Simulation summary

At the r²SCAN level, Bi₂AsSeCl [No. 119] shows a formation energy of -0.01 eV/atom.
According to GGA-PBEsol, spinel CoFe2O4 [Fd-3m] (remark: doubtful) has a formation energy of -1.18 eV/atom. Experimentally, it has a formation enthalpy of -1089 kJ/mol (298 K, Kubaschewski's thermochemical tables).
According to SevenNet-0 (machine-learned potential), Sc₄RuNi₂Zn [No. 166] has a formation energy of -0.52 eV/atom.
At the r²SCAN level, MnCo₂Pt₈ [No. 12] (remark: doubtful: it includes the strain energy of another functional's geometry) shows a formation energy of -0.23 eV/atom.
At the GGA-PBEsol level, RbFeF₆ [No. 166] shows a formation energy of -2.13 eV/atom.
At the GGA-PBEsol level, Sr2SH2 [I4/mmm] shows a formation energy of -1.16 eV/atom.
According to MS1, WCo₂Ni [No. 123] has a formation energy of 0.03 eV/atom.
According to r²SCAN, K₂InScI₆ [No. 146] has a formation energy of -1.48 eV/atom.
At the vdW-DF2 level, Ga6AlAsSb6 [R3m] (remark: doubtful: it includes the strain energy of another functional's geometry) shows a formation energy of -0.15 eV/atom.
At the AM05 level, Al₄SSe₅ [No. 12] (remark: doubtful: it includes the strain energy of another functional's geometry) shows a formation energy of -0.77 eV/atom.
According to HSE, Mg₃Pd₄Al₂ [No. 164] (remark: doubtful: it includes the strain energy of another functional's geometry) has a formation energy of -0.86 eV/atom.
According to mBEEF, K₂MoBr₅I [No. 107] (remark: doubtful: it includes the strain energy of another functional's geometry) has a formation energy of -1.27 eV/atom.